NaYW2O8 in I-4, on the lattice of NaBiW2O8 by HSE (remark: without LO-TO splitting) => highest zone-center phonon frequency 941 cm⁻¹
CaMgZn2In in No. 119 by r²SCAN (remark: without LO-TO splitting) => highest zone-center phonon frequency 234 cm⁻¹
Au5Si in No. 189 by PET-OMat-S (machine-learned potential) => formation energy 0.08 eV per atom
Ca2Ga3Zn in No. 8 by BLYP => density of states within about 0.2 eV of the Fermi level 0.339 states/eV per atom
ramsdellite TiO2 in Pnma, +2.4% biaxial strain in the (100) plane by PET-OMAD-S (machine-learned potential) => volume 11.6 Å³ per atom [lab value: unstrained TiO2 (Pnma): volume 11.43 Å³/atom (diffraction)]
Sc2AsS in R-3m by TM => density of states within about 0.2 eV of the Fermi level 0.368 states/eV per atom, mean Fermi velocity 6.338 10⁵ m/s
Zr3Nb5Pd2 in Amm2 by PET-MAD-S 1.6 (machine-learned potential) => shear modulus (Hill average) 23.90 GPa, Young's modulus (Hill average) 67.12 GPa, highest zone-centre vibration of the computed cell 210.6 cm⁻¹, Poisson's ratio (Hill average) 0.405, longitudinal speed of sound in a polycrystal 4.197 km/s, transverse speed of sound in a polycrystal 1.681 km/s
L10 ZnPt by r²SCAN (remark: doubtful: two programs disagree under PBEsol) => density 15.29 g/cm³
LaPt3P in No. 99 by HSE => elastic constant C33 278.2 GPa, elastic constant C44 73.68 GPa, Poisson's ratio (Hill average) 0.329, longitudinal speed of sound in a polycrystal 4.293 km/s, transverse speed of sound in a polycrystal 2.166 km/s, elastic Debye temperature 274.9 K [lab value: LaPt3P (tetragonal antiperovskite, P4/nmm): Debye temperature 218 K (ceramic, calorimetric, specific heat)]
CuAl4 in No. 139 by GGA-PBEsol => lattice constant a 2.822 Å, lattice constant c 18.77 Å, density 3.810 g/cm³, mean distance to the nearest neighbour 2.683 Å
PbMgSnS3 in No. 156, lattice parameters set to PbCdSnS3 values by HSE03 => calculated band gap 0.63 eV
HfZr5C3N3 in P3m1, on the lattice of HfNb5C3N3 by r2SCAN+SOC => density of states within about 0.4 eV of the Fermi level 0.218 states/eV per atom